Calculated properties

PET-OMAD-S (machine-learned potential) run on GeC7 [P-43m] finished: arithmetic mean of the Voigt and Reuss shear moduli = 300.3 GPa, isotropic Young's modulus in the Voigt–Reuss–Hill (VRH) scheme = 687.7 GPa, highest Γ-point phonon frequency of the simulation cell = 1220 1/cm, ΔH_mix from the Fd-3m end members Ge and C = 667.6 meV/atom, Poisson's ratio from the Hill-averaged bulk and shear moduli = 0.145, calculated Vickers hardness (empirical relation) = 45.34 GPa
PBEsol run on chalcopyrite ZnGeAs2 [I-42d] finished: arithmetic mean of the Voigt and Reuss shear moduli = 39.95 GPa, isotropic Young's modulus in the Voigt–Reuss–Hill (VRH) scheme = 100.3 GPa, elastic modulus C11 = 104.8 GPa, elastic modulus C12 = 50.22 GPa, elastic modulus C13 = 50.41 GPa
PBEsol run on Hg2TeS [P-4m2] finished: arithmetic mean of the Voigt and Reuss shear moduli = 11.73 GPa, isotropic Young's modulus in the Voigt–Reuss–Hill (VRH) scheme = 32.59 GPa, highest Γ-point phonon frequency of the simulation cell = 236.0 1/cm, formation energy referenced to the F-43m phases of HgTe and HgS = 31.09 meV/atom, Poisson's ratio from the Hill-averaged bulk and shear moduli = 0.390, longitudinal wave speed c_L in a polycrystal = 2.885 km s⁻¹
PET-OMAD-S (machine-learned potential) run on Ti2Sn [P63/mmc] finished: arithmetic mean of the Voigt and Reuss shear moduli = 53.60 GPa, isotropic Young's modulus in the Voigt–Reuss–Hill (VRH) scheme = 139.0 GPa, elastic modulus C11 = 198.1 GPa, elastic modulus C12 = 120.2 GPa, elastic modulus C13 = 28.42 GPa, elastic modulus C33 = 273.6 GPa
PBE run on rocksalt potassium bromide [Fm-3m], at 6 GPa finished: arithmetic mean of the Voigt and Reuss shear moduli = 11.07 GPa, isotropic Young's modulus in the Voigt–Reuss–Hill (VRH) scheme = 30.33 GPa, elastic modulus C11 = 94.14 GPa, elastic modulus C12 = 11.40 GPa, elastic modulus C44 = 2.54 GPa [expt.: KBr (Fm-3m) at ambient pressure: shear modulus = 7.85 GPa, C11 = 34.8 GPa (295 K); KBr (NaCl type, Fm-3m) at ambient pressure: C12 = 5.8 GPa (single crystal, 298 K, adiabatic); KBr (cubic, Fm-3m) at ambient pressure: Young's modulus = 26.9 GPa (single crystal), C44 = 5.1 GPa (single crystal, 298 K)]
PET-OMAD-S (machine-learned potential) run on Pd-In compound Pd2In3 [P-3m1] finished: arithmetic mean of the Voigt and Reuss shear moduli = 36.84 GPa, isotropic Young's modulus in the Voigt–Reuss–Hill (VRH) scheme = 98.57 GPa, elastic modulus C11 = 143.8 GPa, elastic modulus C12 = 82.04 GPa, elastic modulus C13 = 67.10 GPa, elastic modulus C33 = 195.2 GPa
PET-OMAD-S (machine-learned potential) run on Al2PN [P-4m2] finished: arithmetic mean of the Voigt and Reuss shear moduli = 65.58 GPa, isotropic Young's modulus in the Voigt–Reuss–Hill (VRH) scheme = 167.0 GPa, highest Γ-point phonon frequency of the simulation cell = 533.5 1/cm, formation energy referenced to the F-43m phases of AlP and AlN = 259.9 meV/atom, Poisson's ratio from the Hill-averaged bulk and shear moduli = 0.273, longitudinal wave speed c_L in a polycrystal = 8.696 km s⁻¹
PET-OMAD-S (machine-learned potential) run on gallium aluminum nitride GaAl2N3 [P3m1] finished: arithmetic mean of the Voigt and Reuss shear moduli = 109.3 GPa, isotropic Young's modulus in the Voigt–Reuss–Hill (VRH) scheme = 275.2 GPa, elastic modulus C11 = 367.1 GPa, elastic modulus C12 = 117.4 GPa, elastic modulus C13 = 85.75 GPa, elastic modulus C33 = 399.0 GPa
PBEsol run on beryllium telluride [F-43m], at 2 GPa finished: arithmetic mean of the Voigt and Reuss shear moduli = 42.93 GPa, isotropic Young's modulus in the Voigt–Reuss–Hill (VRH) scheme = 106.7 GPa, elastic modulus C11 = 110.3 GPa, elastic modulus C12 = 48.28 GPa, elastic modulus C44 = 53.35 GPa [expt.: BeTe (F-43m): C11 = 89 GPa (film, Raman frequencies of folded acoustic phonons)]
PET-OMAD-S (machine-learned potential) run on rock-salt NaBr [Fm-3m] finished: arithmetic mean of the Voigt and Reuss shear moduli = 12.31 GPa, isotropic Young's modulus in the Voigt–Reuss–Hill (VRH) scheme = 30.83 GPa, elastic modulus C11 = 44.68 GPa, elastic modulus C12 = 8.74 GPa, elastic modulus C44 = 9.52 GPa, highest Γ-point phonon frequency of the simulation cell = 149.8 1/cm [expt.: shear modulus = 11 GPa (cubic, 293 K, polycrystal average from single-crystal data), Young's modulus = 29 GPa, C11 = 48 GPa (4.2 K), C12 = 9.95 GPa (single crystal, 240 K), C44 = 9.9 GPa (295 K)]
LDA run on Na4I3Br [Pm-3m] finished: arithmetic mean of the Voigt and Reuss shear moduli = 11.31 GPa, isotropic Young's modulus in the Voigt–Reuss–Hill (VRH) scheme = 29.00 GPa, highest Γ-point phonon frequency of the simulation cell = 159.6 1/cm, formation energy referenced to the Fm-3m phases of NaI and NaBr = 16.62 meV/atom, Poisson's ratio from the Hill-averaged bulk and shear moduli = 0.282, longitudinal wave speed c_L in a polycrystal = 3.079 km s⁻¹
PET-OMAD-S (machine-learned potential) run on Heusler SnNi2Hf finished: arithmetic mean of the Voigt and Reuss shear moduli = 51.61 GPa, isotropic Young's modulus in the Voigt–Reuss–Hill (VRH) scheme = 139.4 GPa, elastic modulus C11 = 194.6 GPa, elastic modulus C12 = 136.0 GPa, elastic modulus C44 = 75.38 GPa, Poisson's ratio from the Hill-averaged bulk and shear moduli = 0.351
PBEsol run on K4H3Br [Pm-3m] finished: arithmetic mean of the Voigt and Reuss shear moduli = 9.59 GPa, isotropic Young's modulus in the Voigt–Reuss–Hill (VRH) scheme = 23.73 GPa, highest Γ-point phonon frequency of the simulation cell = 492.1 1/cm, formation energy referenced to the Fm-3m phases of KBr and KH = 67.02 meV/atom, Poisson's ratio from the Hill-averaged bulk and shear moduli = 0.237, longitudinal wave speed c_L in a polycrystal = 3.949 km s⁻¹
PBEsol run on potassium antimonide [P63/mmc] finished: arithmetic mean of the Voigt and Reuss shear moduli = 6.81 GPa, isotropic Young's modulus in the Voigt–Reuss–Hill (VRH) scheme = 17.40 GPa, elastic modulus C11 = 24.78 GPa, elastic modulus C12 = 11.49 GPa, elastic modulus C13 = 3.89 GPa
PET-OMAD-S (machine-learned potential) run on body-centered cubic strontium finished: arithmetic mean of the Voigt and Reuss shear moduli = 8.05 GPa, isotropic Young's modulus in the Voigt–Reuss–Hill (VRH) scheme = 19.63 GPa, elastic modulus C11 = 15.67 GPa, elastic modulus C12 = 9.59 GPa, elastic modulus C44 = 15.09 GPa, highest Γ-point phonon frequency of the simulation cell = 104.2 1/cm [expt.: Sr (fcc, Fm-3m): shear modulus = 6.08 GPa (298 K, annealed), Young's modulus = 16 GPa]
MACE-MPA-0 (machine-learned potential) run on cobalt molybdenum silicide CoMoSi4 [P4/mmm] finished: arithmetic mean of the Voigt and Reuss shear moduli = 100.6 GPa, isotropic Young's modulus in the Voigt–Reuss–Hill (VRH) scheme = 264.3 GPa, elastic modulus C11 = 347.6 GPa, elastic modulus C12 = 189.8 GPa, elastic modulus C13 = 145.2 GPa, elastic modulus C33 = 484.9 GPa